RbHgSbSe3 (P21/c): calculated and measured properties

### Volume
| source | value | notes |
|---|---|---|
| measured | 30.79 Å³/atom | diffraction |
| HSE | 33.23 Å³/atom | calculated |
| GGA-PBEsol | 30.5 Å³/atom | calculated |
| r²SCAN+rVV10 | 30.84 Å³/atom | calculated |
| r²SCAN | 32.4 Å³/atom | calculated |
| PET-OMAD-S (machine-learned potential) | 30.45 Å³/atom | calculated |

### Band gap
| source | value | notes |
|---|---|---|
| measured | 1.7 eV | optical gap, roughly, at an unstated temperature, by diffuse reflectance |
| HISS | 2.13 eV | calculated |
| r²SCAN | 1.35 eV | calculated |
| r²SCAN+rVV10 | 1.31 eV | calculated |
| GGA-PBEsol | 1.00 eV | calculated |
| HSE | 1.79 eV | calculated |
| PBEsol+D3 | 1.19 eV | calculated |